Calculated properties

1. Zr$_{3}$Pd$_{2}$N$_{2}$ (R$\bar{3}$m): GGA-PBEsol formation energy -1.22 eV/atom
2. YScAl$_{2}$O$_{6}$ (Pmn2$_{1}$): r²SCAN formation energy -3.60 eV/atom
3. YCuO$_{2}$ (P2$_{1}$/m): r2SCANh formation energy -2.60 eV/atom
4. Bi7Cu8Ga(P2Se6)8 (C2): HSE06+D3 formation energy -0.22 eV/atom
5. MgGaAlO$_{4}$ (Imma): r²SCAN formation energy -2.82 eV/atom
6. BeTe (F$\bar{4}$3m): r²SCAN formation energy -0.47 eV/atom
7. Hg$_{5}$Cd$_{5}$Te$_{2}$S$_{8}$ (C2): r2SCAN+rVV10 formation energy -0.47 eV/atom
8. CuFe$_{5}$O$_{9}$ (P$\bar{1}$): r2SCAN+U formation energy -1.52 eV/atom
9. CaLaTl$_{2}$ (Fm$\bar{3}$m): r²SCAN formation energy -0.55 eV/atom
10. TiNbTc (P3m1): r²SCAN formation energy -0.29 eV/atom
11. MgNiMn2O6 (R-3): r2SCAN+U formation energy -2.02 eV/atom
12. KMn$_{15}$S$_{15}$Cl (Cm): r²SCAN formation energy -1.13 eV/atom
13. Tl$_{2}$OsO$_{6}$ (P4$_{2}$/mnm): PBE0 formation energy -0.68 eV/atom
14. Ho$_{8}$Ir$_{7}$Si (Pm$\bar{3}$m): r²SCAN formation energy -0.90 eV/atom
15. RbTaW$_{4}$S$_{10}$ (Amm2): r2SCAN+rVV10 formation energy -1.07 eV/atom
16. RuPtGa$_{3}$ (I4mm): r²SCAN formation energy -0.43 eV/atom
17. BaZrO$_{3}$ (Imma): r²SCAN formation energy -3.60 eV/atom [experiment: BaZrO3 (Pm-3m): formation enthalpy = -1780 kJ/mol (298 K, Barin's thermochemical tables)]
18. Y5InAs4 (Cmcm): r²SCAN formation energy -1.56 eV/atom
19. PbTi$_{2}$O$_{5}$ (Pmmn): r2SCANh formation energy -2.83 eV/atom
20. La2CuSiI (P63/mmc): r²SCAN formation energy -1.01 eV/atom
21. MgFe$_{7}$Sc$_{15}$InS$_{32}$ (R3m): r²SCAN formation energy -1.68 eV/atom
22. α-NaFeO$_{2}$: r2SCAN+U+rVV10 formation energy -1.80 eV/atom [experiment: formation enthalpy = -1.81 eV/atom (trigonal, 298 K)]
23. CuHg$_{2}$GaS$_{4}$ (I$\bar{4}$): HSE formation energy -0.48 eV/atom
24. CsSmS$_{2}$ (P6$_{3}$/mmc): r²SCAN formation energy -2.13 eV/atom
25. As$_{2}$Se$_{3}$ (R3): r2SCAN+rVV10 formation energy -0.09 eV/atom [experiment: As2Se3 (monoclinic, P21/c): formation enthalpy = -102.5 kJ/mol (298.15 K)]
26. Rb$_{2}$LaTi$_{2}$O$_{6}$F (I4/mmm): HSE formation energy -3.06 eV/atom
27. Mg$_{2}$CdAs$_{2}$ (Pmma): r2SCANh formation energy -0.56 eV/atom
28. Ti2IrBe (F-43m): r²SCAN formation energy -0.52 eV/atom
29. Li$_{31}$MnO$_{8}$SeCl$_{15}$ (P4mm): r²SCAN formation energy -1.96 eV/atom
30. Be$_{2}$SnGeP$_{4}$ (I$\bar{4}$): r²SCAN formation energy -0.30 eV/atom
31. Zn2GaO2N (Cmc21): r²SCAN formation energy -1.31 eV/atom
32. KBa$_{7}$Sr$_{7}$Gd(O$_{2}$)$_{16}$ (P1): r²SCAN formation energy -2.04 eV/atom